DFT results

Pd4Au in Immm was studied in DFT-HSE06, where its computed VBM–CBM gap equals 0.00 eV.
Sn incorporated on the As sublattice (Sn_As) (site 1 of 3) in In2Ga3As3Sb2 in Cm (1 in every 9 substituted) was studied in DFT-r2SCAN (remark: doubtful), where its substitution energy E_sub equals 1.14 eV.
a SrFeB(100) slab in P4/nmm (film 3.7 angstroms in thickness) was studied in DFT-r2SCAN (remark: doubtful), where its maximum local spin moment equals 1.952 Bohr magnetons.
a Sc2Pd2Ge3(010) slab in Cmcm (film 8.8 angstroms in thickness) was studied in HSEsol, where its density of states N(E) averaged over approximately E_F ± 0.2 eV equals 0.422 states/eV per atom.
Within SG4, a neutral Bi-on-La antisite (Bi_La) in LaBiO3 in R-3 (30-atom cell, chemical potentials of the pure elements) (remark: doubtful: it includes the strain energy of another functional's geometry) is found to have a formation enthalpy of 5.56 eV.
Within DFT-PBEsol, Ga incorporated on the Al sublattice (Ga_Al) (next to 6 Al and 6 Cu) in NiCu2Al2 in R3m (1 in every 14 substituted) is found to have a density of states N(E) averaged over approximately E_F ± 0.4 eV of 0.495 states/eV per atom.
YTiO3 in R3c was studied in PBEsol+SOC, where its magnetization M equals 0.20 μ_B/atom. Experimentally, YTiO3 (orthorhombic GdFeO3-type perovskite, Pnma) has a saturation moment per atom of 0.16 μB (single crystal, magnetometry).
Al7BSb8 in Imm2 was studied in PET-OMat-S (machine-learned potential), where its G_H equals 19.54 GPa, its Young's modulus E in the Hill approximation equals 51.51 GPa, its max. Γ phonon freq. (computed cell) equals 448.8 cm⁻¹, its mixing energy relative to AlSb and BSb in the P42/mnm structure equals 54.36 meV atom⁻¹, its polycrystalline Poisson's ratio ν (Hill average) equals 0.318 and its hardness (Vickers, empirical estimate) equals 2.950 GPa.